Simulation summary

iron cobalt silicide Fe2CoSi (#12) by PBEsol (remark: doubtful: it relaxed to a cell whose proportions differ from the given one's by over 8%) => net magnetization 1.19 Bohr magnetons per atom; vs lab value: Fe2CoSi (F-43m): saturation moment per atom 1.3 μB (polycrystal, 1.8 K, SQUID magnetometry)
Sc4HfTaCo6 intermetallic (#139) by vdW-DF2 => net magnetization 0.25 Bohr magnetons per atom
calcium vanadium manganese phosphide CaVMnP2 (#119) by HSE06 (remark: doubtful) => net magnetization 0.40 Bohr magnetons per atom
MnFe2Ni (R-3m) by HSE06 => net magnetization 2.72 Bohr magnetons per atom
Pd3FeZn2 intermetallic (#123) by LDA => net magnetization 0.54 Bohr magnetons per atom
FePd intermetallic (#141), +0.5% biaxial strain in the (001) plane by PBEsol => net magnetization 1.63 Bohr magnetons per atom; vs lab value: unstrained Fe0.5Pd0.5 (alloy, Fm-3m): saturation moment per atom 1.586 μB
zinc vanadium fluoride ZnVF6 (#166) by PBEsol => net magnetization 0.12 Bohr magnetons per atom
VHf2S2Se4 (#156), on the lattice of Hf2ZrS2Se4 by vdW-DF-cx => net magnetization 0.12 Bohr magnetons per atom
MnCu5 intermetallic (#65) by LDA => net magnetization 0.63 Bohr magnetons per atom
CuC2N2S2 (P-1) by rVV10 => net magnetization 0.00 Bohr magnetons per atom
GdYIr3Ga intermetallic (#160), at 12 GPa by PBEsol => net magnetization 1.17 Bohr magnetons per atom
CoAg2SiO4 (#121) by r2SCAN => net magnetization 0.38 Bohr magnetons per atom
yttrium chromium fluoride YCrF6 (#148), -3% biaxial strain in the (0001) plane by r²SCAN+rVV10 => net magnetization 0.38 Bohr magnetons per atom
Mn2AlB2 MAB phase (Cmmm), +1% biaxial strain in the (001) plane by HSEsol (remark: doubtful: the run may have ended in a false, metastable or unconverged electronic or spin state) => net magnetization 0.20 Bohr magnetons per atom
ZrTi2CuCd2 intermetallic (#139), on the lattice of ZrTi2CuIn2 by HSE06 => net magnetization 0.59 Bohr magnetons per atom
strontium manganese oxide Sr2MnO3 (#71) by PBEsol => net magnetization 0.52 Bohr magnetons per atom
hexagonal Gd2O3 (#164), -1.2% biaxial strain in the (10-10) plane by PBEsol+SOC => net magnetization 2.78 Bohr magnetons per atom
Co3NiMn4 intermetallic (#229) by mBEEF => net magnetization 2.20 Bohr magnetons per atom
erbium indium sulfide Er2In2S (#166) by PBEsol => net magnetization 0.97 Bohr magnetons per atom
indium lead chromium fluoride InPbCrF6 (#143) by DD-r²SCANH => net magnetization 0.33 Bohr magnetons per atom
CrAu5 intermetallic (#123) by LDA (remark: not the ground state) => net magnetization 0.62 Bohr magnetons per atom
cadmium manganese sulfide Cd2MnS3 (#186), +1% biaxial strain in the (11-20) plane by PBE0 (remark: not the ground state) => net magnetization 0.83 Bohr magnetons per atom
CoCu2Sr2O2S2 (#139) by r2SCAN (remark: doubtful: the run may have ended in a false, metastable or unconverged electronic or spin state) => net magnetization 0.26 Bohr magnetons per atom
Sr3Fe2O5 (Immm) by vdW-DF-C09 => net magnetization 0.62 Bohr magnetons per atom
francium rhodium fluoride Fr2RhF5 (#123), -3% biaxial strain in the (001) plane by r²SCAN-L => net magnetization 0.00 Bohr magnetons per atom
Heusler GaMnCo2 (#225), +1% biaxial strain in the (111) plane by TPSS => net magnetization 1.03 Bohr magnetons per atom; vs lab value: unstrained GaMnCo2 (L21 full Heusler (Cu2MnAl type), Fm-3m): saturation moment per atom 1.012 μB (magnetometry)
Mn2Fe2PdPt (P2/m), on the lattice of Mn2Fe2PdNi by PBEsol+SOC => net magnetization 2.09 Bohr magnetons per atom
ilmenite TiNiO3 (#148), -1.5% uniaxial strain along [0001], other dimensions held by r2SCAN (remark: not the ground state) => net magnetization 0.40 Bohr magnetons per atom; vs lab value: unstrained TiNiO3 (R-3): saturation moment per atom 0.446 μB (in a saturating field, 1.5 K, pulsed-field magnetisation)
CuNiC4N4 (#63) by LDA (remark: doubtful: the run may have ended in a false, metastable or unconverged electronic or spin state) => net magnetization 0.00 Bohr magnetons per atom
HfPd2Mn intermetallic (#139) by LDA (VWN) => net magnetization 0.88 Bohr magnetons per atom
copper cadmium zinc oxide Cu3CdZn2O6 (#156) by r²SCAN+D4 => net magnetization 0.24 Bohr magnetons per atom
La2FeZnO6 (R-3), at 10 GPa by AM05 => net magnetization 0.20 Bohr magnetons per atom